Computed values

Formula & Space group & Method & Remark & Net magnetic moment [μB/atom] & experimental value \\
\hline
orthorhombic copper oxysulfate & Fddd & HSE06 & - & 0.00 & CuS0.5O2.5 (alloy, C2/m): saturation moment per atom = 0.0575 μB (along b, 1.5 K, neutron diffraction) \\
rhombohedral Co7NiCu2 & R-3m & r²SCAN & the magnetic order is undecided & 1.32 & - \\